Calculated properties

PET-MAD-S 1.6 (machine-learned potential) run on TiHfCN in P4/mmm, #123 finished: isotropic shear modulus μ (Hill approximation) = 168.1 GPa, Young's modulus E in the Hill approximation = 414.3 GPa, second-order elastic constant C11 = 455.3 GPa, second-order elastic constant C12 = 187.9 GPa, second-order elastic constant C13 = 112.0 GPa, second-order elastic constant C33 = 590.8 GPa
PET-OMAD-S (machine-learned potential) run on YAuZn4 in P6/mmm, (11-20) surface, 8.8 Å film finished: surface energy = 1.13 J m⁻²
DFT-PBEsol run on K2NiF4-type Sr2CrO4 finished: cell volume per atom = 12.6 Å³/atom; vs measured: Sr2CrO4 (Pna21): volume = 14.80 Å³/atom (diffraction)
r2SCAN+D3(BJ) run on TaWS3Se in P3m1, #156, W_Ta^{0} defect, 24-atom cell finished: average outward displacement of the defect's nearest neighbors = -0.030 Å, maximum host-atom displacement = 0.049 Å
r2SCAN+D3(BJ) run on ZrSnS2Se2 in Pm, #6 finished: cell volume per atom = 24.7 Å³/atom
DFT-PBE run on Co3Cu in I4/mmm, (100) surface, 7.0 Å film (remark: doubtful: it includes the strain energy of another functional's geometry) finished: surface energy = 2.16 J m⁻²
PET-MAD-S 1.6+D3(BJ) (machine-learned potential) run on AsSbSTe2 in R3m, #160, nanosheet, 3 layers finished: cleavage energy = 0.39 J m⁻²
DFT-r2SCAN run on calcium bromide chloride in P2/m, #10 finished: cell length a = 6.574 Å, unit-cell parameter b = 4.259 Å, unit-cell parameter c = 6.659 Å, theoretical density = 2.777 g/cm³, ⟨d_NN⟩ = 2.795 Å, angle between the a and c axes of the conventional cell = 94.36 deg
DFT-PBE run on Pt2CdSn in P-6m2, #187 (remark: without LO-TO splitting) finished: maximum zone-center phonon frequency (no LO-TO splitting) = 150 cm-1
DFT-r2SCAN run on ZnCd2Se2Te in P3m1, #156, (11-20) slab, 4.4 Å film finished: ionization energy = 5.87 eV
DFT-PBEsol run on HfTiGe2 in Amm2, #38 (remark: without LO-TO splitting) finished: maximum zone-center phonon frequency (no LO-TO splitting) = 274 cm-1
DFT-r2SCAN run on CaGa2 in P63/mmc, #194, (10-10) slab, 11.5 Å film (remark: doubtful: the cells may differ in a second way, such as a distortion that only some of them made, so their differences needn't come from the stated change) finished: surface energy = 1.32 J m⁻²
r2SCAN0 run on Co2NiCl5Br in Cm finished: net magnetization = 0.89 μB/atom
PBE+D3 run on MgHgZnTe3 in P3m1, (11-20) surface, 4.5 Å film finished: ionization energy = 5.36 eV
PET-OMAD-S (machine-learned potential) run on KTlCl2 in P-3m1, (10-10) surface, 11.2 Å film finished: surface energy = 0.15 J m⁻²
PBE+D3(BJ) run on W2S3Se in P3m1, #156, P_S defect (site 3 of 3), 1 in 12 finished: energy of substitution = 1.71 eV